DFT results

crystal & symmetry & case & experiment & functional & cell volume per atom [Å^3/atom] \\
\hline
layered LCO & R-3m & +1.5% uniaxial deformation along [0001] & unstrained LiCoO2 (R-3m): volume = 8.06 Å³/atom (diffraction) & vdW-DF-cx & 8.1 \\